Calculated properties

AuTi [P4/mmm, no. 123] | MACE-MPA-0 (machine-learned potential) | volume: 17.1 Å³ per atom [measured: AuTi (Pm-3m): volume = 17.23 Å³/atom (diffraction)]
As5AlN3P3 [P3m1, no. 156] | hybrid DFT (HSE06) | volume: 21.4 Å³ per atom
Al2Ti5 [C2/m, no. 12] | PET-OMAD-S (machine-learned potential) | volume: 16.2 Å³ per atom
LuBa2O3Cl [P4/nmm, no. 129] | DFT (r2SCAN) | volume: 19.9 Å³ per atom
ordered AgAl0.5Ga0.5SeTe [C2, no. 5] | r2SCAN+D3(BJ)-ATM | volume: 27.3 Å³ per atom
TiSi4C5 [I-4, no. 82] | vdW-DF3-opt1 | volume: 11.0 Å³ per atom
Si4C3Ge [I-42m, no. 121], uniaxial strain ε = -0.8% along [001] | DFT (r2SCAN) | volume: 12.5 Å³ per atom
FeLiF6 [R-3, no. 148] | PET-OMat-S (machine-learned potential) | volume: 12.4 Å³ per atom
alpha-WCl6 | HSE06+D3 | volume: 28.3 Å³ per atom [measured: volume = 25.50 Å³/atom (diffraction)]
corundum-type V2O3 [R-3c, no. 167] | HSE03 | volume: 10.1 Å³ per atom [measured: volume = 9.88 Å³/atom (diffraction)]
Y3GeTe2 [C2/m] | SevenNet-l3i5 (machine-learned potential) | volume: 28.4 Å³ per atom
GaCuSe2 [I-42m, no. 121] | r2SCAN+D4 | volume: 23.3 Å³ per atom [measured: GaCuSe2 (I-42d): volume = 21.76 Å³/atom (293 K, diffraction)]
In3P2Sb [I-4m2], at 1 GPa | PET-OMAD-S (machine-learned potential) | volume: 27.7 Å³ per atom
TiTaSi2P2 [P4mm, no. 99] | DFT (PBEsol) | volume: 14.6 Å³ per atom
beta-white P | r2SCAN+D3(BJ) | volume: 25.8 Å³ per atom [measured: volume = 26.47 Å³/atom (158 K, diffraction)]
GaSnCsF6 [P1, no. 1], uniaxial strain ε = -1.2% along [001] | DFT (r2SCAN) (remark: doubtful) | volume: 18.1 Å³ per atom